[DFT-PBEsol] lanthanum iron aluminum oxide (La3FeAl2O9) (#123) (remark: doubtful): maximum spin magnetic moment on a single atom = 2.219 Bohr magnetons
[DFT-r2SCAN] Ca3SiSe (#74), -2% biaxial strain in the (001) plane: electron effective mass = 0.58 m_e
[optB86b-vdW] MnCoNi6 (P4/mmm), -1.5% uniaxial strain along [001]: mean density of states in a window of roughly ±0.2 eV centred on EF = 1.207 states/eV per atom, spin polarization near EF = -64.71 %, maximum spin magnetic moment on a single atom = 3.323 Bohr magnetons
[DFT-PBEsol] iron lead silicide (Fe4PbSi3) (#146): calculated band gap = 0.00 eV
[rigid-ion Morse (force field)] β-quartz GeO2 (P6222): volume = 17.1 A^3/atom [observed: GeO2 (P42/mnm): volume = 9.21 Å³/atom (diffraction)]
[DFT-PBEsol] yttrium nickel iodide (Y6NiI10) (#2), +1.5% uniaxial strain along [001]: total energy per atom referenced to zero strain = 0.994 meV per atom, uniaxial stress (tension positive) = 0.601 GPa
[DFT-PBEsol] zinc-blende GaAs (F-43m): volume = 22.7 A^3/atom [observed: volume = 22.59 Å³/atom (diffraction)]
[PET-OMat-S (machine-learned potential)] tin carbide (Sn5C3) (#215): lowest q = 0 optical phonon frequency ν_opt (minus sign if imaginary) = 68.19 1/cm
[PBEsol0] rock-salt lithium iodide: calculated direct band gap = 5.971 eV [observed: band gap = 6.1 eV (NaCl structure)]
[DFT (LDA)] MnZnS2 (Cm), +2% biaxial strain in the (010) plane: maximum spin magnetic moment on a single atom = 3.846 Bohr magnetons
[DFT-r2SCAN] barium zirconium titanium oxide (Ba2ZrTiO6) (#225): harmonic average of the effective mass of holes over crystal directions = 1.167 m_e
[PBE+U] vanadium chromium cobalt oxide (V4Cr2Co3O18) (#2): E_f = -1.95 eV atom⁻¹
[DFT-PBEsol] L12 Pd3Fe: mean density of states in a window of roughly ±0.2 eV centred on EF = 0.923 states/eV per atom, spin polarization near EF = -50.61 %, Hill-averaged shear modulus GH = 78.50 GPa, modulus of elasticity (Hill average) = 208.3 GPa, single-crystal elastic constant C11 = 263.4 GPa, single-crystal elastic constant C12 = 168.3 GPa [observed: C11 = 206 GPa (L12 ordered (Cu3Au type), 80 K)]
[DFT-PBEsol] rutile titanium(IV) oxide (#136), +0.5% biaxial strain in the (001) plane: lattice parameter a = 4.617 Å, c lattice constant = 2.933 Å, mass density = 4.242 g/cm3, mean distance to the closest neighbouring atom = 1.944 Å, shortest O–X distance (X in the first shell) = 1.944 Å, longest O bond length in the first coordination shell = 1.989 Å [observed: unstrained TiO2 (rutile, P42/mnm): a = 4.582, c = 2.953 Å, density = 4.26 g/cm³ (specific gravity)]
[DFT-r2SCAN] hafnium niobium carbide (HfNbC2) (#69) (remark: doubtful: it includes the strain energy of another functional's geometry): configurational energy (Pmmn ordering taken as zero) = -2.694 meV per atom
[SevenNet-0 (machine-learned potential)] Ga6P5As (#146) (remark: without LO-TO splitting): highest optical phonon frequency at Γ = 318 1/cm
[DFT (LDA)] GeBi2Te4 (#166): volume = 31.2 A^3/atom [observed: volume = 29.61 Å³/atom (diffraction)]
[DFT-PBE] RuNiAl2 intermetallic (#123): compression modulus = 177 GPa
[rigid-ion Morse (force field)] TiSi3O8 (I-42d), I212121 order: configurational energy (P-4m2 ordering taken as zero) = -9.722 meV per atom
[DFT-PBE] lanthanum lutetium fluoride (LaLuF6) (#10), +2.4% uniaxial strain along [010], other dimensions held (remark: doubtful): total energy per atom referenced to zero strain = 2.676 meV per atom
[DFT-PBE] potassium tantalum niobium oxide (K2TaNbO6) (#160), -2.25% biaxial strain in the (0001) plane, other dimensions held (remark: doubtful): harmonic average of the effective mass of holes over crystal directions = 1.419 m_e
[PET-OMAD-S (machine-learned potential)] ordered PtGe0.5Si0.5 (#26): E_f = -0.61 eV atom⁻¹
[PBE+U] WMoO6, sheet (remark: doubtful): ionization energy = 8.79 eV
[AM05] CoNiCu intermetallic (#5), -4.5% biaxial strain in the (010) plane: volume = 10.1 A^3/atom